Simulation summary

* MgPtSn (space group P63mc): r²SCAN bulk modulus 76 GPa
* Mg13Ag12Al4Ge16(100) (space group I-43m, no. 217): GGA-PBEsol work function 4.33 eV
* In2C3Te3 (space group P3m1, no. 156): HSE theoretical band gap 0.11 eV
* CsAgCdTeSe(101) (space group Pnma, no. 62): r²SCAN+rVV10 surface energy 0.44 J/m²
* ordered Mg0.2Cd0.8Se (space group I-4, no. 82): HSE theoretical least direct gap 1.94 eV, theoretical band gap with spin-orbit coupling 1.80 eV
* half-Heusler HfCoAs, temperature: 300: r²SCAN lattice thermal conductivity in its best direction at 300 K by the Boltzmann equation in r2SCAN 20.22 W/(m K), mean lattice thermal conductivity with one isotope of each element at 300 K by the Boltzmann equation in r2SCAN 20.35 W/(m K), share of the heat-carrying phonons' scattering that is by four-phonon collisions at 300 K by the Boltzmann equation in r2SCAN 4.1 %, free path beyond which half of the heat is carried at 300 K by the Boltzmann equation in r2SCAN 97.8 nm, lattice thermal conductivity along a at 300 K by the Boltzmann equation in r2SCAN 20.22 W/(m K), lattice thermal conductivity along b at 300 K by the Boltzmann equation in r2SCAN 20.22 W/(m K)
* Cs3TaO4 (space group P63mc), (10-10) surface: r²SCAN surface energy 0.14 J/m²
* V2Mo(12-31) (space group P-3m1, no. 164): r²SCAN work function 4.01 eV
* delafossite copper tantalum nitride: r²SCANh theoretical band gap 1.42 eV [measured: band gap 1.5 eV (delafossite, powder, diffuse reflectance)]
* Th11Fe12C18(100) (space group I-43m, no. 217): r²SCAN surface energy 1.51 J/m²
* Sn4GeSbI (space group I-4m2), (101) surface: r²SCAN surface energy 0.28 J/m²
* Ga4SnSb2Te (space group I-42m, no. 121): r²SCAN+rVV10 formation energy -0.19 eV per atom
* Ba2Te7O16 (space group C2, no. 5): HSE theoretical band gap with spin-orbit coupling 4.09 eV, energy above competing phases 48 meV/atom
* Ba4Pb3Ti4Nb4O24 (space group P-3m1, no. 164): r²SCAN formation energy -2.91 eV per atom
* As4S5 (space group P21/m), (012) surface: r²SCAN+rVV10 surface energy 0.19 J/m²
* InS (indium monosulfide) (space group Fm-3m, no. 225): r²SCAN spin polarisation of the current, negative for the minority spin 0.00 %, lowest plasma frequency of any direction 6.36 eV, highest plasma frequency of any direction 6.36 eV, resistivity times mean free path 10.8 10⁻¹⁶ Ω m², resistivity times mean free path, along the best axis 10.8 10⁻¹⁶ Ω m², resistivity times mean free path, along the worst axis 10.8 10⁻¹⁶ Ω m²
* wurtzite beryllium sulfide: r²SCAN bulk modulus 97 GPa [measured: BeS (F-43m): bulk modulus 105 GPa]
* SrO2 (strontium peroxide) (space group P3_121, no. 152): r²SCAN+rVV10 formation energy -2.14 eV per atom [measured: SrO2 (I4/mmm): formation enthalpy -153.6 kcal/mol (298 K)]
* Sr3LaBi3 (space group P2_13, no. 198): r²SCAN+rVV10 net magnetic moment 0.00 μB per atom
* Mo2SiSe4S2 (space group P-3m1), temperature: 300: Boltzmann equation in the hybrid HSE06+D3 (remark: relaxed again to a volume 8% smaller than its try's) mean lattice thermal conductivity at 300 K by the Boltzmann equation in HSE06 33.41 W/(m K), lattice thermal conductivity in its worst direction at 300 K by the Boltzmann equation in HSE06 1.60 W/(m K), ratio of the best direction's lattice thermal conductivity to the worst's at 300 K by the Boltzmann equation in HSE06 30.88, mean width of the phonons, as a share of their frequency, at 300 K by the Boltzmann equation in HSE06 0.40 %, share of the lattice thermal conductivity that is tunnelling between modes at 300 K by the Boltzmann equation in HSE06 0.37 %
* CmScRh2 (space group P4/mmm, no. 123): r²SCAN formation energy -0.86 eV per atom
* Tc4Os4CN (space group P-6m2, no. 187): r²SCAN resistivity times mean free path 8.6 10⁻¹⁶ Ω m², resistivity times mean free path, along the best axis 8.2 10⁻¹⁶ Ω m², resistivity times mean free path, along the worst axis 9.5 10⁻¹⁶ Ω m², spin polarisation of the current, negative for the minority spin 0.00 %
* Mg4Sn3O10 (space group P-1, no. 2): r²SCAN formation energy -2.37 eV per atom
* Y2O2S (yttrium oxysulfide) (space group P6_3/mmc, no. 194): HSE theoretical band gap 3.95 eV [measured: Y2O2S (P-3m1): band gap 4.8 eV]